DFT results

When the neutral carbon vacancy in titanium gallium carbide Ti3GaC in Cmmm, no. 65 (30-atom supercell, referenced to the pure elements) is calculated with PBEsol, the defect formation enthalpy ΔHf is 2.5 eV.
We ran r2SCAN on sulfur incorporated on the oxygen sublattice (next to 2 Cu) in barium copper oxide Ba2CuO3 in Immm, no. 71 (substitution level 1/15) and found that its DOS within ~0.4 eV of EF is 0.128 states/eV per atom.
When the neutral aluminum vacancy in titanium tantalum aluminum carbide TiTa5Al2C4 in P-3m1, no. 164 (48-atom supercell, referenced to the pure elements) is calculated with BEEF-vdW (remark: doubtful: it includes the strain energy of another functional's geometry), the defect formation enthalpy ΔHf is 3.4 eV.
When the neutral niobium vacancy in Nb-Ir compound NbIr7 in Fm-3m, no. 225 (supercell of 32 atoms) is calculated with r2SCAN, the average nearest-neighbor outward relaxation at the defect site is -0.016 angstrom and the maximum displacement of a host atom from its unrelaxed position is 0.016 angstrom.
We ran LDA on calcium incorporated on the niobium sublattice in niobium telluride NbTe4 in C2/c, no. 15 (substitution level 1/6) (remark: doubtful: it includes the strain energy of another functional's geometry) and found that its ΔE_sub is -0.8 eV.
We ran HSE06 on the (110) surface of CaYPt2 in P4/mmm (7.3 Å film) (remark: doubtful: it includes the strain energy of another functional's geometry) and found that its surface energy is 1.0 J m⁻².
We ran PBEsol on tetragonal CsO2 (001) in I4/mmm, no. 139 (17.9-Å-thick slab) and found that its surface energy is 0.1 J m⁻².
When the (010) face of zirconium titanium silicide Zr2Ti3Si4 in P21/c, no. 14 (10.2-Å-thick slab) is calculated with r2SCAN, the DOS within ~0.2 eV of EF is 0.711 states/eV per atom.
We ran LDA on ZnBeGe2As4 in I-4, no. 82 (remark: doubtful: it includes the strain energy of another functional's geometry) and found that its formation energy is -0.1 eV per atom.
We ran HSE06+D3 on a nanosheet of indium telluride In2Te3 in C2/m, no. 12 (2-layer slab) and found that its EA is 3.9 eV.
When ordered Mg0.5Zn0.5S (010) in Pmc21, no. 26 (13.5-Å-thick slab) is calculated with PET-OMAD-S+D3(BJ) (machine-learned potential), the surface energy is 0.8 J m⁻².
We ran r2SCAN+SOC on the lanthanum platinum selenide La2PtSe in R-3m, no. 166 and found that its DOS within ~0.2 eV of EF is 0.500 states/eV per atom.
When the (100) face of Zr-Ni-Al compound ZrNi2Al5 in I4/mmm, no. 139 (4.0-Å-thick slab) is calculated with PBEsol+DMFT, the largest long-lived d-shell local moment in the paramagnetic state is 0.047 μ_B, the largest instantaneous d-electron local moment is 0.934 μ_B and the quasi-particle mass in units of the bare band mass is 1.061.
As measured, BiSbO4 (C2/c) has a volume of 12.86 Å³/atom (293 K, diffraction). We ran HSE06 on BiSbO4 in I41/a and found that its volume is 14 A^3/atom.
We ran r2SCAN+SOC on the neutral tungsten vacancy (site 3 of 6) in ordered Ta0.5Nb0.5W7 in Cmmm, no. 65 (supercell of 32 atoms) and found that its DOS within ~0.4 eV of EF is 0.440 states/eV per atom.
We ran BEEF-vdW on the vanadium tin platinum selenide VSnPt2Se8 in C2/m, no. 12 (remark: doubtful: it includes the strain energy of another functional's geometry) and found that its formation energy is -0.4 eV per atom.